Simulation summary

Si7Ge2Sn5 (space group R3m, #160), at 4 GPa by SOGGA11 => volume 24 Å³/atom
La2NiLiSn4 (space group Amm2, #38) by PET-OMat-S (machine-learned potential) => volume 25 Å³/atom
GdLaO3 (space group P6_3/mmc, #194) by r2SCAN meta-GGA => volume 17 Å³/atom
Y5As4Te (space group Immm, #71) by DFT (PBEsol) => volume 25 Å³/atom
ZnY2SnN4 (space group I-42m, #121) by r2SCANh => volume 16 Å³/atom
Pr2O3 (space group P-3m1), -1.2% biaxial strain in the (11-20) plane by DFT (PBEsol) => volume 14 Å³/atom [lab value: unstrained Pr2O3 (P321): volume = 15.40 Å³/atom (diffraction)]
Pt2Pd3Si4 (space group P3m1, #156), at 5 GPa by r2SCAN meta-GGA => volume 16 Å³/atom
PtNi2CuAl4 (space group P4mm, #99) by r2SCAN meta-GGA => volume 13 Å³/atom
SnTi2Se6 (space group C2/m, #12) by r2SCAN+D3(BJ) => volume 24 Å³/atom
ZnO by PET-OMat-S+D3(BJ) (machine-learned potential) => volume 12 Å³/atom [lab value: volume = 11.90 Å³/atom (293 K, diffraction)]
AgSn (space group P6_3/mmc, #194) by revTPSS => volume 22 Å³/atom
Sc3In2Ga2N7 (space group R3m, #160) by r2SCAN meta-GGA => volume 11 Å³/atom
NbMoSe4 (space group Amm2) by r2SCAN+D3(BJ) => volume 21 Å³/atom
ScRhSi (space group Pnma, #62) by MACE-MPA-0 (machine-learned potential) => volume 16 Å³/atom
Sc2TeSe (space group P1) by SevenNet-l3i5 (machine-learned potential) => volume 23 Å³/atom
Sr2CuO2I (space group R-3m, #166), -0.8% biaxial strain in the (0001) plane by r2SCAN meta-GGA => volume 24 Å³/atom
AlAs by r2SCAN meta-GGA => volume 23 Å³/atom [lab value: volume = 22.67 Å³/atom (diffraction)]
ZnCu2Al2Se6 (space group P1, #1) by r2SCAN meta-GGA => volume 23 Å³/atom
Ag7Tl (space group Fm-3m, #225) by DFT (PBEsol) => volume 17 Å³/atom
La3TaS7 (space group Cmcm, #63) by SevenNet-l3i5 (machine-learned potential) => volume 25 Å³/atom
PbSn2Mg2Te5 (space group I4mm), +1% uniaxial strain along [110] by DFT (PBEsol) => volume 30 Å³/atom
CaLi2SiTe4 (space group I-42m, #121) by DFT (PBEsol) => volume 28 Å³/atom
Cs4Au2AsSb (space group Amm2, #38) by DFT (PBEsol) => volume 38 Å³/atom
C6H16CoN10O8 (space group P-1, #2), +1.2% biaxial strain in the (001) plane by r2SCAN+D3(BJ) => volume 9 Å³/atom [lab value: unstrained C6H16CoN10O8 (P-1): volume = 8.76 Å³/atom (193 K, diffraction)]
Sr3ZnSb2O9 (space group P-3m1, #164) by HSE06 hybrid DFT => volume 13 Å³/atom
WMo3N4 (space group C2/m), -1% uniaxial strain along [001] by SevenNet-0 (machine-learned potential) => volume 10 Å³/atom
SrY3Mg4 (space group P4/mmm) by HSE06 hybrid DFT => volume 30 Å³/atom
V2RuNi3 (space group P4/mmm, #123) by DFT (PBEsol) => volume 12 Å³/atom
V2MoO8 (space group Cmm2, #35), -1.5% uniaxial strain along [100] by PBEsol+U => volume 13 Å³/atom [lab value: unstrained V2MoO8 (Cmm2): volume = 13.18 Å³/atom (diffraction)]
PdGeS (space group Pca2_1, #29), -0.75% biaxial strain in the (010) plane by DFT (PBEsol) => volume 17 Å³/atom
Br (space group I4/mmm, #139) by DFT-LDA => volume 26 Å³/atom [lab value: Br (Cmce): volume = 32.57 Å³/atom (123 K, diffraction)]
UPdPt4 (space group F-43m, #216) by mBEEF => volume 16 Å³/atom